{"formula": "Mg3PbS4", "sg": "#160", "case": "external pressure of 4 GPa", "xc": "HSE06", "theoretical band gap [eV]": 2.1}
{"formula": "SrCl2", "sg": "#58", "xc": "r2SCAN+D3(BJ)", "volume [Å³/atom]": 32, "measured": "SrCl2 (Fm-3m): volume = 28.23 Å³/atom (diffraction)"}